First-principles data

Calculations on trigonal Sn2NiPd (P-3m1, #164) with PBEsol yield a calculated electronic band gap of 0.00 eV. With PBE, we obtain for β-PbO2 (P42/mnm, #136) a calculated electronic band gap of 0.00 eV. Measurements on it find an optical gap of 1.7 eV (β). With PET-MAD-S 1.6 (machine-learned potential), we obtain for ScInN2 (R-3m) an average volume per atom of 11.9 Å³/atom. Calculations on AlB2-type ZrB2 (under 5 GPa) with PBEsol yield an average volume per atom of 9.9 Å³/atom. When ZrB2 (P6/mmm) at ambient pressure is measured, the volume is 10.18 Å³/atom (diffraction). With revPBE, we obtain for A15 OsNb3 (Pm-3n, #223) a N(E) within ~0.2 eV of EF of 0.671 states/eV per atom. With PBEsol, we obtain for tetragonal Al2InAs2Sb (I-4m2, #119) a mass density of 4.567 g cm⁻³, an average nearest-neighbour interatomic distance of 2.543 angstrom, a lattice parameter along the a axis of 4.227 angstrom, a lattice parameter c of 17.93 angstrom and an average In-site bond length (4 nearest neighbors) of 2.632 angstrom. Calculations on AlB2-type MgB2 with PBE yield a ΔHf of -0.13 eV atom⁻¹. In experiments on it, the formation enthalpy is -51.5 kJ/mol (calorimetry). Calculations on hexagonal Pt5Ca (P6/mmm, #191) with r²SCAN yield a ρ0λ along c of 8.618 10⁻¹⁶ Ω m². Calculations on trigonal HfTiCN (P3m1, #156) with revTPSS yield a ΔHf of -1.25 eV atom⁻¹. Calculations on YAuGa (P63/mmc) with PBE yield a ΔHf of -0.82 eV atom⁻¹. With PBEsol, we obtain for hexagonal Lu (P63/mmc, #194) (+3% equibiaxial strain in (0001), other strain components zero) a lowest ω_opt(Γ) (< 0 if imaginary) of 73.15 1/cm, a basal-plane resistivity due to electron-phonon scattering at 300 K of 55.36 micro-ohm cm, a ρph(300 K) along c of 23.91 micro-ohm cm, an electron-phonon coupling strength λ of 0.517 and an electronic MFP λe (T = 300 K) of 2.848 nm. In experiments on unstrained Lu (P63/mmc), the resistivity is 76.6 μΩ cm (in the basal plane, 295 K, handbook value), the resistivity is 34.7 μΩ cm (single crystal, along c, 298 K) and the electron–phonon coupling constant is 0.31. Calculations on wurtzite InSb (relaxed from Cmc2_1) with r2SCAN+rVV10 yield an average volume per atom of 34.8 Å³/atom. Experiment gives InSb (F-43m) a volume of 34.12 Å³/atom (diffraction). Calculations on HfVN2 (R3m) with PET-OMat-S (machine-learned potential) yield a ΔHf of -1.17 eV atom⁻¹. With r²SCAN, we obtain for B2 AlCo an average volume per atom of 11.3 Å³/atom. Calculations on antifluorite Rb2S (uniaxial strain ε = +2.25% along [001]) with PBE+D4 (remark: doubtful) yield a directionally averaged hole effective mass (harmonic mean) of 2.687 m_e. Calculations on tetragonal InTi2 (I4/mmm, #139) (in the Ti2Cd lattice) with LDA yield a N(E) within ~0.2 eV of EF of 1.074 states/eV per atom and a mean Fermi velocity ⟨vF⟩ of 2.957 10⁵ m/s.